Compound  Symmetry  System  Theory  Cell volume per atom [Å³/atom]  experiment
NiAgCuAl  Pmmm  -  DFT (r2SCAN)  13.1  -
tetragonal YCu₂Sn₂  P4/nmm  (001) biaxial strain, ε = -1%  MACE-MPA-0 (machine-learned potential)  20.5  -
LuPd5Al2  I4/mmm  -  DFT-PBEsol  15.1  -
tetragonal Pt₄AgPdPb₂  I4/mmm  -  PET-OMAD-S (machine-learned potential)  17.0  -
orthorhombic W₂Ru₅Ni  Amm2  -  DFT-PBEsol  13.5  -
α-Ga₄GeO₈  -  [010] axis strained uniaxially by +3%  DFT-PBEsol  11.0  unstrained Ga4GeO8 (C2/m): volume = 10.84 Å³/atom (diffraction)
rhombohedral Bi₂Se₃  -  -  rev-vdW-DF2  29.0  volume = 28.38 Å³/atom (diffraction)
monoclinic CoPtNi₄  C2/m  -  DFT-PBEsol  11.3  -
monoclinic TaMo  C2/m  -  vdW-DF  17.4  -
monoclinic Sr₂TeSeV₄O₁₆  C2/m  [100] axis strained uniaxially by +1.5%  MACE-MPA-0+D3(BJ) (machine-learned potential)  15.5  -
Hf4Si2CN  P-3m1  -  DFT (r2SCAN)  15.1  -
monoclinic YSc₂AlN₄  C2/m  -  DFT (r2SCAN)  11.6  -
Ni3AgCuGa3  Pmm2  -1.5% biaxial strain in the (100) plane  PET-MAD-S 1.6 (machine-learned potential)  12.8  -
tetragonal Pd₅Ag₂Te  I4mm  -  DFT (r2SCAN)  16.6  -
bcc Mg  -  -  PBEsol+D3(BJ)  21.2  Mg (P63/mmc): volume = 23.24 Å³/atom (diffraction)
In4PSb3  I-42m  -  SOGGA  31.7  -